Computed values

Q: What does PET-OMat-S (machine-learned potential) give for Al3 Ir1 Ni1 Rh1 in P4mm?
A: The elastic constant C44 is 114.9 GPa, the Poisson's ratio (Hill average) is 0.303, the longitudinal speed of sound in a polycrystal is 5.763 km/s, the transverse speed of sound in a polycrystal is 3.062 km/s and the elastic Debye temperature is 432.1 K.

Q: What does optB88-vdW give for Al3 As1 Sb2 in I-4m2?
A: The lowest optical phonon at the zone centre (negative if imaginary) is 64.58 cm⁻¹.

Q: What does PBE+D3(BJ) give for Ga1 Sb3 Se1 Te5 in Pm?
A: The density is 6.559 g/cm³, the lattice constant a is 7.265 Å, the lattice constant b is 4.107 Å, the lattice constant c is 9.992 Å and the β of the conventional cell is 102.0 °.

Q: What does DFT (LDA) give for Ag1 Cu5 Sn2 in Pm?
A: The volume is 14.2 Å³ per atom.

Q: What does r2SCAN+rVV10 give for S2 Se1 Te1 Zr2 in P3m1 (remark: doubtful: it includes the strain energy of another functional's geometry)?
A: The formation energy is -1.56 eV per atom.

In experiments on Ru (P63/mmc), the shear modulus is 172.7 GPa and the Young's modulus is 414 GPa (annealed).
Task: estimate the DFT-PBEsol result for face-centered cubic Ru.
Answer: density of states within about 0.2 eV of the Fermi level 1.050 states/eV per atom, mean Fermi velocity 6.935 10⁵ m/s, shear modulus (Hill average) 204.8 GPa, Young's modulus (Hill average) 513.3 GPa, elastic constant C11 526.4 GPa and elastic constant C12 256.4 GPa

Q: What does DFT (LDA) give for a 2D sheet of Se4 Sn1 V1?
A: The density of states within about 0.2 eV of the Fermi level is 0.367 states/eV per atom.

Task: estimate the DFT (r2SCAN) result for tetragonal PbVO3 (AFM, alternating (001) planes) (remark: doubtful: it includes the strain energy of another functional's geometry).
Answer: energy relative to the ferromagnetic start 3.67 meV per V atom

Q: What does vdW-DF-cx give for As1 Ga1 ([111] axis strained by +2%, remaining dimensions unchanged)?
A: The lowest optical phonon at the zone centre (negative if imaginary) is 248.2 cm⁻¹.

Q: What does DFT-PBE give for Na1 S2 Yb1 in R-3m (fixed NaYbSe2 cell)?
A: The electron effective mass is 0.65 electron masses.

Task: estimate the PET-OMat-S (machine-learned potential) result for Au1 In1 Na6 S4 in R-3.
Answer: volume 25.7 Å³ per atom

Task: estimate the DFT (r2SCAN) result for Ag1 Bi3 Na2 S6 in C2/m (biaxially strained by +1% in the (001) plane, cell otherwise fixed).
Answer: electron effective mass 0.26 electron masses

Experiment gives K3Sb (Fm-3m) a volume of 38.29 Å³/atom (diffraction).
Task: estimate the DFT-PBEsol result for cubic K3Sb.
Answer: volume 36.6 Å³ per atom

Task: estimate the DFT-PBEsol result for Hf1 S4 Zr1 in R-3m (fixed ZrTiS4 cell).
Answer: density of states within about 0.2 eV of the Fermi level 0.262 states/eV per atom

Q: What does DFT-PBE give for Ag1 Al1 Te2 in R3m?
A: The density of states within about 0.2 eV of the Fermi level is 0.161 states/eV per atom and the mean Fermi velocity is 3.036 10⁵ m/s.

Measurements on unstrained Al3 Pt2 (Ni2Al3 type, P-3m1) find a = 4.207, c = 5.173 Å (powder XRD with LaB6 standard). Measurements on unstrained Al3 Pt2 (phase not stated) find a density of 9.862 g/cm³ (phase stable below 1794 K, X-ray).
Task: estimate the DFT-PBEsol result for Al3 Pt2 in P-3m1 (-1.6% (0001) biaxial strain).
Answer: lattice constant a 4.140 Å, lattice constant c 5.247 Å, density 10.05 g/cm³, mean distance to the nearest neighbour 2.516 Å, shortest distance from Pt to its first shell of neighbours 2.508 Å and longest distance from Pt to its first shell of neighbours 2.962 Å

Task: estimate the DFT-PBEsol result for half-Heusler TaFeSb in F-43m (-1% (001) biaxial strain).
Answer: hole mass (harmonic mean over directions) 0.946 m_e, energy relative to the unstrained cell 4.436 meV/atom and mean in-plane stress, positive in tension -4.157 GPa

Task: estimate the DFT (r2SCAN) result for Mg4Zn3O7 in R-3m.
Answer: theoretical smallest direct gap 2.458 eV

Q: What does DFT (r2SCAN) give for Al1 La2 O6 Sc1 in C2/m?
A: The electron effective mass is 0.90 electron masses.

Q: What does PBE+D3(BJ) give for B4 N3 P1 in Pmm2?
A: The formation energy is -0.52 eV per atom.

Task: estimate the DFT-PBEsol result for Mo1 Ru3 Si3 Zr2 in Amm2 (+0.75% (001) biaxial strain).
Answer: volume 15.1 Å³ per atom

Task: estimate the DFT-PBEsol result for W2O3S3 in Cmmm.
Answer: lattice constant a 8.471 Å, lattice constant b 9.336 Å, lattice constant c 3.788 Å, density 5.674 g/cm³ and mean distance to the nearest neighbour 2.063 Å

Q: What does SevenNet-0 (machine-learned potential) give for Sb7 Sn1 in R3m (under uniaxial strain of -0.5% in the [11-20] direction)?
A: The volume is 32.0 Å³ per atom.

Task: estimate the PET-MAD-S 1.6 (machine-learned potential) result for Ge4 Hf2 Nb1 Ta1 in Pmmm (+1.2% (001) biaxial strain).
Answer: energy relative to the unstrained cell 3.214 meV/atom and mean in-plane stress, positive in tension 2.369 GPa